Within SCAN+rVV10, MnNiPdO6 in P312 is found to have a mean atomic volume of 10.4 A^3/atom.
Within r²SCAN, La₃SbBi₂ in P-3m1 is found to have a mean atomic volume of 36.4 A^3/atom.
Within revM06, cubic Na₃Sb is found to have a mean atomic volume of 25.4 A^3/atom. Experiment gives Na3Sb (P63/mmc) a volume of 29.48 Å³/atom (diffraction).
Within HSE06, InScO₃ in P6₃/mmc is found to have a mean atomic volume of 12.9 A^3/atom.
Within r²SCAN, AlGaScN₃ in P3m1 is found to have a mean atomic volume of 9.7 A^3/atom.
Within r2SCAN+D3(BJ)+SOC, Sr3CaS4 in Cmmm is found to have a mean atomic volume of 26.0 A^3/atom.
Sn₂Co₂LaB in P4/mmm was studied in PET-OMat-S (machine-learned potential), where its mean atomic volume equals 17.6 A^3/atom.
Within r²SCAN, MgAgCaSi₂ in I-4m2 is found to have a mean atomic volume of 19.8 A^3/atom.
Within MACE-MPA-0 (machine-learned potential), BaAuNaTeSe in P2 (-1.6% uniaxial strain along [010]) is found to have a mean atomic volume of 33.9 A^3/atom.
La₂Se₃ in R-3c was studied in HSE06, where its mean atomic volume equals 33.4 A^3/atom.
Ru₂NbHfN₄ in P3m1 was studied in SevenNet-l3i5 (machine-learned potential), where its mean atomic volume equals 13.6 A^3/atom.
Al3P2Sb in Imm2 was studied in LDA, where its mean atomic volume equals 22.7 A^3/atom.
Within MACE-MPA-0 (machine-learned potential), ZrYBa₂O₆ in C2/m (+1.2% biaxial strain in the (001) plane) is found to have a mean atomic volume of 16.6 A^3/atom.
Within MACE-MPA-0 (machine-learned potential), LiSbO₂ in C2/c is found to have a mean atomic volume of 16.3 A^3/atom.
ZnRh₂Ta in Fm-3m was studied in PET-OMAD-S (machine-learned potential), where its mean atomic volume equals 14.4 A^3/atom.
Ta2NbRu6Pt3 in C2/m (at 2 GPa) was studied in SevenNet-0 (machine-learned potential), where its mean atomic volume equals 15.1 A^3/atom.
InY₂CaS in P4/mmm was studied in PBEsol, where its mean atomic volume equals 27.2 A^3/atom.
MgTi2Au3 in P4/mmm was studied in r²SCAN, where its mean atomic volume equals 17.1 A^3/atom.
Within r²SCAN, LuTaC2 in R-3m is found to have a mean atomic volume of 12.4 A^3/atom.
Within r²SCAN, RuMn₃ in Pm-3m (remark: doubtful: a missing or small moment may come from starting with too little spin, or none) is found to have a mean atomic volume of 11.3 A^3/atom.
Within HSE06, Al₂Ag₂SO₃ in Pc is found to have a mean atomic volume of 14.8 A^3/atom.
Within HSE06, PbTl₂I₃Cl in Cm is found to have a mean atomic volume of 46.0 A^3/atom.
Within PBEsol, LaRbSe₂ in P-3m1 is found to have a mean atomic volume of 33.5 A^3/atom. Measurements on LaRbSe2 (R-3m) find a volume of 33.60 Å³/atom (153 K, diffraction).
Within r²SCAN, VMnGa in I4mm (+0.75% uniaxial strain along [001]) is found to have a mean atomic volume of 12.5 A^3/atom.